First-principles data

Measurements on As2Te3 (C2/m) find a volume of 28.35 Å³/atom (300 K, diffraction). Calculations on alpha-As2Te3 (space group C2/m, no. 12) with rev-vdW-DF2 yield a volume of 29 Å³ per atom.
Experimentally, CrTe (P63/mmc) has a volume of 21.31 Å³/atom (diffraction). Calculations on NiAs-type CrTe (space group P6_3/mmc, no. 194) with r2SCAN+rVV10 yield a volume of 23 Å³ per atom.
When TiRb2Cl6 (Fm-3m) is measured, the volume is 27.13 Å³/atom (diffraction). With DFT (PBEsol), we obtain for vacancy-ordered double perovskite TiRb2Cl6 (space group Fm-3m, no. 225) a volume of 27 Å³ per atom.
In experiments on PtTe2 (P-3m1), the volume is 24.43 Å³/atom (diffraction). With r2SCAN+D3(BJ), we obtain for 1T-PtTe2 a volume of 25 Å³ per atom.